DFT results

Within WC+SOC, rhombohedral Sr3MgPtO6 (No. 167) is found to have a calculated smallest direct gap of 2.509 eV.

cubic LiBiHfPbO6 (No. 216) (at 9 gigapascals) was studied in HSE06 hybrid DFT, where its calculated band gap equals 2.29 eV.

rhombohedral CdScInO4 (No. 160) was studied in r2SCAN meta-GGA, where its hole mass (harmonic mean over directions) equals 2.298 m_e.

Pb2InNbO6 (Amm2) was studied in DFT (PBE), where its bulk modulus equals 75 GPa.

Within PET-MAD-S 1.6 (machine-learned potential), rhombohedral ordered Si0.5Ge0.5 (No. 166) (uniaxial [11-20] strain of +3%) is found to have a volume of 21.7 Å³ per atom.

Co2Si-type dinickel germanide (ε_biax = -1% in the (100) plane) was studied in PET-MAD-S 1.6 (machine-learned potential), where its energy relative to the unstrained cell equals 1.749 meV/atom and its mean in-plane stress, positive in tension equals -2.338 GPa.

In experiments on Al2O3 (corundum, R-3c), the highest zone-centre phonon is 751 cm⁻¹ (ceramic, Raman backscattering). Within PET-OMAD-S+D3(BJ) (machine-learned potential), theta-alumina (No. 12) (remark: without LO-TO splitting) is found to have a top optical phonon of 825 cm⁻¹.

Within DFT (PBEsol), rhombohedral FeCSe3 (No. 167) is found to have an energy of formation of 0.32 eV per atom.

Within DFT (PBE), tetragonal ordered PbSe0.5Te0.5 (No. 123) (67% unlike-species pairs, P2/m ordering) is found to have an energy relative to the R-3m order of 26.10 meV/atom.

Within DFT (PBEsol), Sn2ZrTiO6 (Amm2) is found to have a calculated smallest direct gap of 1.381 eV.

In4Ga4SSe7 (P3m1) was studied in PBE+D3(BJ), where its energy of formation equals -0.51 eV per atom.

Within RPBE, rhombohedral Mg2HfGeO6 (No. 146) (remark: doubtful: it includes the strain energy of another functional's geometry) is found to have an energy of formation of -2.42 eV per atom.

Within SevenNet-0 (machine-learned potential), rhombohedral AuGaSn2O6 (No. 146) is found to have a shear modulus (Hill average) of 28.29 GPa, a Young's modulus (Hill average) of 79.26 GPa, an elastic constant C11 of 237.3 GPa, an elastic constant C12 of 133.9 GPa, an elastic constant C13 of 86.87 GPa and an elastic constant C33 of 156.6 GPa.

In experiments on GaP (P63mc), the band gap is 2.19 eV (nanostructure, film, 10 K, photoluminescence excitation). Within PBEsol+D3(BJ), wurtzite gallium phosphide (No. 186) is found to have a calculated smallest direct gap of 1.368 eV.

NiCu2Al (Cmmm) (-3% biaxial strain in the (010) plane) was studied in EAM (force field) (remark: doubtful: it relaxed to a cell whose proportions differ from the given one's by over 8%), where its volume equals 12.6 Å³ per atom.

orthorhombic ordered Zr0.25Ti0.75Si (No. 26) (40% unlike-species pairs, Pmc21 ordering) was studied in SevenNet-l3i5 (machine-learned potential), where its bulk modulus equals 148 GPa.

TaIrCoNi (Pmmm) was studied in DFT (PBE), where its energy of formation equals -0.42 eV per atom.

As measured, NbC (Fm-3m) has a bulk modulus of 320 GPa (298 K, isothermal). Within optB88-vdW, rock-salt niobium carbide (No. 225) is found to have a bulk modulus of 298 GPa.

Within r2SCAN meta-GGA, tetragonal ordered AlP0.8As0.2 (No. 82) is found to have an elastic Debye temperature of 523.3 K.

Within HSE06@PBE, Zn2SnGeN4 (Pc) is found to have a calculated band gap of 1.88 eV.

Experimentally, unstrained AlN (P63mc) has a volume of 10.43 Å³/atom (diffraction). wurtzite aluminum nitride (No. 186) (uniaxial [0001] strain of +1%) was studied in PET-MAD-S 1.6 (machine-learned potential), where its volume equals 10.5 Å³ per atom.

Within SevenNet-0 (machine-learned potential), rhombohedral Li2TaSbO6 (No. 148) is found to have a shear modulus (Hill average) of 89.78 GPa, a Young's modulus (Hill average) of 221.2 GPa, an elastic constant C11 of 248.0 GPa, an elastic constant C12 of 58.24 GPa, an elastic constant C13 of 94.87 GPa and an elastic constant C33 of 249.5 GPa.

orthorhombic Mo3ReS8 (No. 44) (uniaxial [100] strain of +1.5%) was studied in PBE+D3(BJ), where its energy relative to the unstrained cell equals 1.879 meV/atom and its uniaxial stress, positive in tension equals 2.327 GPa.

rhombohedral InGaNAs (No. 160) was studied in vdW-DF, where its lowest optical phonon at the zone centre (negative if imaginary) equals 56.13 cm⁻¹.